DFT results

LuMnO3 [P63cm] was studied in revPBE, where its rigidity modulus μ of the isotropic aggregate equals 71.0 GPa, its polycrystalline elastic modulus E equals 184 GPa, its polycrystalline Poisson's ratio ν equals 0.294, its elastic tensor component C11 equals 206 GPa, its elastic tensor component C12 equals 98.9 GPa and its elastic tensor component C13 equals 113 GPa. scheelite-type BaWO4 [I41/a] was studied in revPBE+D3, where its rigidity modulus μ of the isotropic aggregate equals 24.7 GPa, its polycrystalline elastic modulus E equals 64.6 GPa, its polycrystalline Poisson's ratio ν equals 0.309, its elastic tensor component C11 equals 89.7 GPa, its elastic tensor component C12 equals 48.9 GPa and its elastic tensor component C13 equals 38.8 GPa. palmierite-type Sr3P2O8 was studied in B3LYP, where its rigidity modulus μ of the isotropic aggregate equals 36.9 GPa, its polycrystalline elastic modulus E equals 96.7 GPa, its polycrystalline Poisson's ratio ν equals 0.309, its elastic tensor component C11 equals 136 GPa, its elastic tensor component C12 equals 64.3 GPa and its elastic tensor component C13 equals 46.9 GPa. zinc-blende AlP [F-43m] was studied in B3LYP, where its rigidity modulus μ of the isotropic aggregate equals 54.0 GPa, its polycrystalline elastic modulus E equals 133 GPa, its polycrystalline Poisson's ratio ν equals 0.235, its elastic tensor component C11 equals 134 GPa, its elastic tensor component C12 equals 58.8 GPa and its elastic tensor component C13 equals 58.8 GPa. Within revTPSS, GaP is found to have a rigidity modulus μ of the isotropic aggregate of 51.3 GPa, a polycrystalline elastic modulus E of 127 GPa, a polycrystalline Poisson's ratio ν of 0.240, an elastic tensor component C11 of 129 GPa, an elastic tensor component C12 of 57.7 GPa and an elastic tensor component C13 of 57.7 GPa. Measurements on it find a shear modulus of 55.3 GPa (isotropic average of measured elastic constants), a Young's modulus of 140 GPa, a Poisson's ratio of 0.31 (single crystal), a C11 of 140.5 GPa (zinc blende, 300 K) and a C12 of 62.53 GPa (zincblende, single crystal, 300 K, n-type, 1-8e16 cm-3). Within rVV10, cubic GdB6 [Pm-3m] is found to have a rigidity modulus μ of the isotropic aggregate of 98.4 GPa, a polycrystalline elastic modulus E of 247 GPa, a polycrystalline Poisson's ratio ν of 0.256, an elastic tensor component C11 of 459 GPa, an elastic tensor component C12 of 24.3 GPa and an elastic tensor component C13 of 24.3 GPa. In the lab, it shows a Young's modulus of 209 GPa (polycrystal, 96.7% dense), a C11 of 467 GPa (single crystal, 200 K, ultrasonic) and a C12 of 51 GPa (single crystal, 200 K, ultrasonic). Within BEEF-vdW, monoclinic B4C [Cm] is found to have a rigidity modulus μ of the isotropic aggregate of 202 GPa, a polycrystalline elastic modulus E of 472 GPa and a polycrystalline Poisson's ratio ν of 0.168. When B4C (R-3m) is measured, the Young's modulus is 448 GPa (293 K) and the Poisson's ratio is 0.21. When B4C (phase not stated) is measured, the shear modulus is 190 GPa (ceramic, 298 K, dense single-phase). diamond-cubic Ge [Fd-3m] was studied in LDA, where its rigidity modulus μ of the isotropic aggregate equals 51.3 GPa, its polycrystalline elastic modulus E equals 124 GPa, its polycrystalline Poisson's ratio ν equals 0.211, its elastic tensor component C11 equals 122 GPa, its elastic tensor component C12 equals 46.9 GPa and its elastic tensor component C13 equals 46.9 GPa. Measurements on Ge (Fd-3m) find a shear modulus of 54.5 GPa (isotropic aggregate from single-crystal data), a Young's modulus of 131.6 GPa (isotropic aggregate from single-crystal data), a Poisson's ratio of 0.28, a C11 of 128.9 GPa (single crystal, 298 K) and a C12 of 48.8 GPa (single crystal, 298 K).